Computed values

Q: What does a learned potential, which relaxed it where DFT didn't give for rhombohedral NaReO₃ (R3̄c, #167)?
A: The volume after relaxation with a machine-learning potential only is 11.12 Å3/atom, the MLIP formation energy of the MLIP-relaxed structure is -1.775 eV/atom and the energy relative to competing phases after MLIP-only relaxation is 4 meV per atom.

Q: What does DFT-PBE give for cubic Rb₂SiF₆?
A: The E_f is -3.14 eV/atom.
When it is measured, the formation enthalpy is -2912 kJ/mol, or -3.353 eV/atom (298.15 K, National Bureau of Standards evaluated thermochemical data).